DFT results

Fe3Co3Si2 in Pmmm | DFT-r2SCAN | total magnetic moment per atom 1.38 μB per atom [lab value: Fe1.5Co1.5Si (alloy, Fm-3m): saturation moment per atom = 1.405 μB (1.8 K, SQUID magnetometry)]
AgBa3NbS6 in No. 167 | r2SCAN+rVV10 | electron mass m* in the basal (ab) plane 1.4 m0 | electron effective mass along c 0.47 m0
AuIn2Zn in No. 38 | DFT-r2SCAN | reflectivity (450 nm) 81 % | reflectivity (550 nm) 84 % | reflectivity (633 nm) 84 % | reflectivity (650 nm) 83 %
La3Si5 in P-62c | DFT-r2SCAN | mean interband ε″ (800–2500 nm) 27
Al4AuCa2Zn3 in No. 115 | DFT-r2SCAN | N(E_F) including spin-orbit coupling 0.35 per eV per atom
CaMg2Rh in No. 62 | DFT-r2SCAN | shear modulus G 25.0 GPa | modulus of elasticity 65.3 GPa | Poisson coefficient 0.31 | density ρ 3.65 g/cm³ | bulk modulus −V(∂P/∂V) 56.5 GPa | A^U 0.40
Fe4SiY in No. 65 | DFT-r2SCAN | Y 4d projected DOS at the Fermi level (states/eV per Y atom) 0.46 | Fe 3d projected DOS at the Fermi level (states/eV per Fe atom) 0.43 | Si 3p projected DOS at the Fermi level (states/eV per Si atom) 0.19
Mo2RhV5 in No. 139 | DFT-r2SCAN | λ_dip (reflectance) 460 nm | reflectivity at the dip 55 %